Computed values

Crystal, Symmetry, experiment, Theory, Mean atomic volume [Å3/atom]
PbSb2O6, P-31m, volume = 14.54 Å³/atom (diffraction), DFT (r2SCAN), 14.7
MgCdSeS, R3m, -, r2SCAN+rVV10, 25.4
Pd4TiZrHfAs4, "Pm, no. 6", -, DFT (r2SCAN), 17.6
MnMgO4, "C2221, no. 20", -, r2SCAN+U, 11.9